EAM (force field) gives CoAg8 [I4/mmm] (remark: without LO-TO splitting) a highest phonon wavenumber at q = 0 (without LO–TO splitting) of 168 1/cm. In experiments on BN (hexagonal (layered), P63/mmc), the smallest direct gap is 6.42 eV (film, 300 K, photocurrent excitation spectroscopy). HSE predicts that r-BN (+1.5% shear, axes [1-100] and [11-20]) has a theoretical Eg (direct) of 6.109 eV. HSE gives Li5HCl4 [I4/mmm, tetragonal] (-1% strain applied along the [110] axis) a mean transverse normal strain of 0.378 %. GGA-PBEsol gives NbMoRuCo [F-43m, cubic] an average volume per atom of 14 Å3/atom. SevenNet-l3i5 (machine-learned potential) gives In2SiO [I-42d, tetragonal] (remark: without LO-TO splitting) a highest phonon wavenumber at q = 0 (without LO–TO splitting) of 285 1/cm. r²SCAN gives CSi5 [P-3m1] an average DOS within approximately ±0.4 eV of the Fermi level of 0.099 states/eV per atom. In the lab, unstrained La3NbO7 (phase not stated) shows a band gap of 3.9 eV (powder). HSE gives La3NbO7 [Pnma, orthorhombic] (under biaxial strain of -1.2% in the (100) plane) a theoretical band gap of 4.4 eV. PET-MAD-S 1.6 (machine-learned potential) gives Ta2TiGe3C6 [P3m1, trigonal] an average volume per atom of 13 Å3/atom. r²SCAN+rVV10 gives Au4BSi [C2/m, monoclinic] (fixed Pt4BSi cell) an average DOS within approximately ±0.2 eV of the Fermi level of 0.327 states/eV per atom. In experiments on unstrained YBO2Se (Cmc21), the band gap is 3.45 eV (optical). AM05 predicts that YBO2Se [Cmc21] (+1.2% uniaxial strain along [010]) has a theoretical band gap of 2.4 eV. r²SCAN predicts that TiVCr [Imma, orthorhombic] (fixed TiTaCr cell) has a K0 of 121 GPa. GGA-PBEsol predicts that Cu3AlGa2Te6 [Cm, monoclinic] (ordered Cm structure with 53% unlike-atom pairs) has an average volume per atom of 27 Å3/atom. HSE gives UCuGe [P-6m2, hexagonal] a theoretical band gap of 0.0 eV. Measurements on InSe (P63/mmc) at ambient pressure find a band gap of 1.34 eV (single crystal, 17 K, optical absorption edge). rev-vdW-DF2 gives β-InSe [P6_3/mmc, hexagonal] (pressure: 2 GPa) a theoretical Eg (direct) of 0.340 eV. DFT-LDA gives Co5Ni3 [Cmmm, orthorhombic] an average DOS within approximately ±0.2 eV of the Fermi level of 1.147 states/eV per atom, a spin polarization near the Fermi level of -70.06 % and a highest spin moment of any atom of 1.607 μ_B. Measurements on unstrained Ni0.5Pt0.5 (alloy, Fm-3m) find a saturation moment per atom of 0.22 μB (average moment per atom). HSE gives L10 NiPt (biaxially strained by +2.4% in the (100) plane, cell otherwise fixed) a net magnetization of 0.8 μ_B/atom. r²SCAN predicts that ordered Rb0.8Na0.2H [R-3m, rhombohedral] has a formation energy per atom of -0.2 eV per atom. r²SCAN+D3(BJ) gives Hg3GeO4 [P1] (+1.5% biaxial strain in the (100) plane, other dimensions held) an effective mass of electrons of 0.58 m_e. r²SCAN predicts that Sn2Si5C6Ge [R3m, rhombohedral] (pressure: 2.5 GPa) has an average DOS within approximately ±0.4 eV of the Fermi level of 0.090 states/eV per atom. PBEsol+SOC gives Zr3TaGe2 [P-3m1] an average DOS within approximately ±0.2 eV of the Fermi level of 0.608 states/eV per atom. Measurements on TaN (P6/mmm) find a volume of 11.28 Å³/atom (diffraction). PET-OMAD-S (machine-learned potential) predicts that δ-TaN [Fm-3m, cubic] has an average volume per atom of 10 Å3/atom. HSE gives Fe6Al2PN [C2/m, monoclinic] an average DOS within approximately ±0.2 eV of the Fermi level of 0.285 states/eV per atom, a spin polarization near the Fermi level of -22.40 % and a highest spin moment of any atom of 3.274 μ_B. HSE predicts that Ca2Ru3O8 [C2/m, monoclinic] (remark: doubtful: the cell isn't fully relaxed) has a theoretical band gap of 0.6 eV. GGA-PBEsol predicts that Mg3MnO4 [Pmmm, orthorhombic] (under biaxial strain of +0.8% in the (010) plane) has a net magnetization of 0.0 μ_B/atom.